β-Si$_3$N$_4$, under uniaxial strain of +2.25% in the [0001] direction
functional: PBE
unit cell dimension a: 7.630 angstrom
length of lattice vector c: 2.991 angstrom
ρ: 3.090 g cm⁻³
average nearest-neighbor distance: 1.744 angstrom
d$_{min}$(N–first shell): 1.742 angstrom
longest N–neighbour distance in the first coordination sphere: 1.765 angstrom
measured: unstrained Si3N4 (β (hP14), P63/m): a = 7.608, c = 2.911 Å; unstrained Si3N4 (β, P63/m): density 3.1 g/cm³ (ceramic, hot-pressed)

wurtzite InSb
functional: PBEsol
unit cell dimension a: 4.600 angstrom
length of lattice vector c: 7.568 angstrom
ρ: 5.666 g cm⁻³
average nearest-neighbor distance: 2.822 angstrom
d$_{min}$(Sb–first shell): 2.822 angstrom
longest Sb–neighbour distance in the first coordination sphere: 2.830 angstrom
measured: InSb (P63mc): a = 4.571, c = 7.522 Å (nanostructure, X-ray diffraction); InSb (cubic, F-43m): density 5.78 g/cm³

MoSSe (space group P3m1)
functional: PBE+D3(BJ)
unit cell dimension a: 3.210 angstrom
length of lattice vector c: 24.78 angstrom
ρ: 6.217 g cm⁻³
average nearest-neighbor distance: 2.454 angstrom
d$_{min}$(Se–first shell): 2.513 angstrom
longest Se–neighbour distance in the first coordination sphere: 2.521 angstrom
measured: MoSSe (P3m1): a = 3.25 Å (film, 1 layer, 13 K, STM height profile)

monoclinic W$_4$Mo$_3$ (space group #12), under uniaxial strain of +1.5% in the [001] direction
functional: PBEsol
unit cell dimension a: 9.404 angstrom
b: 4.425 angstrom
length of lattice vector c: 5.297 angstrom
ρ: 15.50 g cm⁻³
average nearest-neighbor distance: 2.714 angstrom
d$_{min}$(W–first shell): 2.713 angstrom